{"compound": "tetragonal Fe2B", "space_group": "I4/mcm", "method": "r2SCAN+D4", "atomic volume [A^3/atom]": 9, "lab value": "volume = 9.24 Å³/atom (diffraction)"}
{"compound": "O1 S1 Th1", "space_group": "P4/nmm", "method": "BLYP", "theoretical minimum direct band gap [eV]": 1.39, "lab value": "band gap = 2.22 eV (single crystal, single-crystal optical absorption)"}